Computed values

crystal, symmetry, case, method, remark, result, measured
Pt₂Cu₃Al₃, P6̄m2, -, GGA-PBE, -, formation energy from the elements -0.4 eV atom⁻¹, -
Mg₆N₂PSb, P4/mmm, -2.4% strain applied along the [110] axis, GGA-PBEsol, -, average strain perpendicular to the loading direction 0.452 %, -
ScB2N3, R-3c, on the lattice of AlB2N3, rev-vdW-DF2, -, lowest ω_opt(Γ) (< 0 if imaginary) -261.8 cm-1, -
wurtzite GaN, -, under biaxial strain of -1% in the (0001) plane, LDA, -, calculated bandgap energy 2.0 eV, "unstrained GaN (wurtzite, P63mc): band gap = 3.39 eV (298 K)"
rhombohedral BaTiO₃, R3m, under biaxial strain of -1% in the (0001) plane, rigid-ion Morse (force field), doubtful, strain energy 3.134 meV atom⁻¹; average in-plane stress (σxx + σyy)/2 (tensile > 0) -3.974 GPa, -
LiTi2Fe6O13, P1, -, r²SCAN, -, net magnetization 0.9 μB/atom, -
MoSSe, -, "2D sheet, +1.5% equibiaxial in-plane strain", GGA-PBEsol, -, strain energy 5.989 meV atom⁻¹; avg. in-plane σ2D (tension > 0) 2.228 N/m, -
Fe₈PtNi₃, P3̄m1, -, GGA-PBE, -, calculated bandgap energy 0.0 eV, -
zinc-blende CdSe, F4̄3m, -, GGA-PBE, -, E − EWZ -1.32 meV atom⁻¹, -
Nd₂NiO₄, I4/mmm, under biaxial strain of -2% in the (110) plane, LAK, -, net magnetization 0.9 μB/atom, -
Sc₂LuAlO₆, P6̄m2, -3% strain applied along the [0001] axis, GGA-PBEsol, -, cell parameter a 3.450 Å; unit cell dimension c 11.38 Å; volumetric mass density 5.488 g/cm3; average nearest-neighbour interatomic distance 1.995 Å; shortest bond length from Al to its first coordination sphere 1.771 Å; largest Al–ligand distance in the first coordination shell 1.992 Å, -
TbCr₄P₂, Pnnm, -, GGA-PBE, -, formation energy from the elements -0.6 eV atom⁻¹, -
InB5N3P3, P3m1, -, r2SCAN+D3(BJ), -, volume 10 Å³ per atom, -
Ba2AuSbS4, Pmmm, at 0.5 GPa, r2SCAN+D3(BJ), -, volume 28 Å³ per atom, -
Ga₃NPAs, P3m1, under biaxial strain of +1.2% in the (112̄0) plane, PET-OMat-S (machine-learned potential), -, strain energy 2.681 meV atom⁻¹; average in-plane stress (σxx + σyy)/2 (tensile > 0) 1.871 GPa, -
TiGe₃O₈, Immm, keeping the TiSi₃O₈ lattice, LDA, -, hole effective mass (harmonic mean over directions) 1.354 mₑ, -
CrCoCl₃Br₃, R3, -, rev-vdW-DF2, -, maximum local spin moment 2.804 Bohr magnetons, -
B1 TiC, -, -, GGA-PBEsol, -, DOS near EF (about ±0.2 eV) 0.150 states/eV per atom; GH 188.9 GPa; polycrystalline Young's modulus (Hill) 459.5 GPa; elastic modulus C11 559.9 GPa; elastic modulus C12 125.3 GPa; elastic modulus C44 172.0 GPa, "shear modulus = 186 GPa (single crystal, 298 K), Young's modulus = 460 GPa (sound velocity), C11 = 500 GPa (NaCl structure), C12 = 113 GPa, C44 = 177 GPa (single crystal)"
In2Al3As5, R3m, "+3% biaxial strain in the (0001) plane, other dimensions held", PET-OMAD-S+D3(BJ) (machine-learned potential), -, strain energy 20.08 meV atom⁻¹; average in-plane stress (σxx + σyy)/2 (tensile > 0) 4.144 GPa, -
In₂GaSb₂As, Imm2, -, MACE-MPA-0 (machine-learned potential), -, formation energy from the elements -0.2 eV atom⁻¹, -
Hf₄CN₃, C2/m, C2/m atomic arrangement with 46% mixed pairs, SCAN, -, DOS near EF (about ±0.4 eV) 0.237 states/eV per atom, -
perovskite LaLuO₃, -, -3% strain applied along the [010] axis, GGA-PBE, -, calculated bandgap energy 4.4 eV, "unstrained LaLuO3 (perovskite, Pnma): optical gap = 5.6 eV"
Cd4SSe2Te, Pmm2, -1% uniaxial strain along [010], GGA-PBEsol, -, largest Se–ligand distance in the first coordination shell 2.644 Å; average strain perpendicular to the loading direction 0.360 %, -
Sn₂Ge₃SiN₈, Cm, under biaxial strain of +1% in the (001) plane, r²SCAN, -, strain energy 3.668 meV atom⁻¹; average in-plane stress (σxx + σyy)/2 (tensile > 0) 5.276 GPa, -